Computed values

| crystal | space group | case | functional | volume [Å³ per atom] | expt. |
|---|---|---|---|---|---|
| zinc tin antimonide (ZnSnSb2) | I-42d | - | N12 | 31.3 | - |
| Mg3S2Se | Cc | - | HSE06 | 23.9 | - |
| Ta4CP2N | P-3m1 | - | PET-OMat-S (machine-learned potential) | 13.5 | - |
| ScYO4 | Cm | - | LDA | 11.2 | - |
| zinc-blende magnesium selenide | - | +3% biaxial strain in the (110) plane | PBEsol | 27.0 | - |
| lithium cyanide (LiCN) | Pmmn | - | HSE06 | 12.0 | LiCN (Pnma): volume = 17.69 Å³/atom (diffraction) |
| ZnSrSb | C2/m | - | r2SCAN | 29.6 | - |
| Cu2Ni3Y | P6/mmm | +1.5% biaxial strain in the (0001) plane | HSE06 | 14.1 | - |
| In3Ag2 | P-3m1 | - | MACE-MPA-0 (machine-learned potential) | 23.8 | - |
| NbTe2H | R3m | - | rev-vdW-DF2 | 20.5 | - |
| CrMoV2 | F-43m | - | LDA | 12.7 | - |
| Fe4SiGe3 | Im-3m | - | HSE06 | 11.1 | - |
| Pt2NaS3 | R-3m | - | r²SCAN0 | 20.3 | - |
| Al4GaN2P3 | I-4m2 | - | HISS+SOC | 15.5 | - |
| RhPtSi | F-43m | - | LDA | 14.4 | - |
| Ba2PbF6 | Immm | - | optB88-vdW | 18.8 | - |